First-principles data

DSH gives α-perfluoromethane (pressurized to 1.5 GPa) a calculated lowest direct bandgap of 17.66 eV. PBEsol predicts that CoNi7 in No. 187 has a net spin moment of 0.76 μB/atom. LDA gives PbSnSe2 in No. 38 a calculated lowest direct bandgap of 0.451 eV. Stillinger-Weber (force field) gives Cd4Hg3Se3Te4 in R3m a c44 of 18.25 GPa, a Hill-averaged Poisson ratio of 0.309, an aggregate compressional wave velocity V_P of 3.277 km s⁻¹, a transverse elastic wave velocity in the polycrystal of 1.721 km s⁻¹ and an elastic Debye temperature θ_D of 182.2 K. HSE06 gives FeMoS4Cl in No. 129 a net spin moment of 0.00 μB/atom. GFN1-xTB (tight binding) gives Al3P2As in No. 156 a cell volume per atom of 21.5 Å³ per atom. PBEsol gives Na3Mn2BiO6 in No. 5 (+1.5% (001) biaxial strain) an electron band mass of 1.49 m0. PBEsol gives Ti3InN in No. 221 (uniaxial strain ∥ [001]: -0.8%) an E(ε) − E(0) of -0.184 meV/atom and a uniaxial normal stress (compression negative) of 0.018 GPa. WC gives Ti2Ru8Zn3InGa2 in I4/mmm an electronic DOS in a window of about ±0.4 eV centered on the Fermi energy of 1.015 states/eV per atom. r²SCAN+D3(BJ) gives C6F6 in No. 14 a Voigt–Reuss–Hill shear modulus of 4.40 GPa, a polycrystalline Young's modulus (Hill) of 11.51 GPa and a Hill-averaged Poisson ratio of 0.309. PBEsol predicts that Na2Cd2PSb in No. 160 has a cell volume per atom of 24.3 Å³ per atom. SevenNet-0 (machine-learned potential) gives Nb3PtO8 in No. 8 (remark: without LO-TO splitting) an ω_max(Γ) of 893 cm-1. HSE06 predicts that Pb4SnS5 in No. 166 (+4.5% shear, axes [11-20] and [1-100]) has a calculated lowest direct bandgap of 0.566 eV. Experimentally, GeS2 (I-42d) has a volume of 22.88 Å³/atom (diffraction). rev-vdW-DF2 predicts that germanium disulphide in No. 194 has a cell volume per atom of 18.5 Å³ per atom. As measured, CdSe (α, P63mc) has a formation enthalpy of -143.1 kJ/mol (298.15 K, selected value from second and third law evaluations, vapour pressure and EMF). rev-vdW-DF2 gives cubic cadmium(II) selenide in No. 216 a formation energy of -0.56 eV atom⁻¹. r²SCAN+rVV10 predicts that GeSc2HfO6 in No. 187 has an electronic DOS in a window of about ±0.2 eV centered on the Fermi energy of 0.174 states/eV per atom. r²SCAN+D3(BJ) predicts that ordered TiS1.5Se0.5 in No. 6 has an electronic DOS in a window of about ±0.2 eV centered on the Fermi energy of 0.108 states/eV per atom. PBEsol gives CoAl2 in No. 70 an electronic DOS in a window of about ±0.4 eV centered on the Fermi energy of 0.687 states/eV per atom. r²SCAN+rVV10 gives SnTaNbTe6 in Cm a cell volume per atom of 29.1 Å³ per atom. r²SCAN gives CsNpAgS3 in No. 63 (+3.6% (001) biaxial strain) a net spin moment of 0.50 μB/atom. LAK predicts that Ni4BGe in No. 123 (remark: doubtful: it includes the strain energy of another functional's geometry) has a formation energy of -0.06 eV atom⁻¹. r²SCAN+D3(BJ) predicts that InSiTe3 in P-31m has a median optical transition energy of 3.612 eV. MACE-MPA-0 (machine-learned potential) predicts that Hf2PtNiGe2 in No. 160 has a cell volume per atom of 18.2 Å³ per atom. r²SCAN predicts that Ru7Pt in No. 42 has an electronic DOS in a window of about ±0.2 eV centered on the Fermi energy of 0.848 states/eV per atom.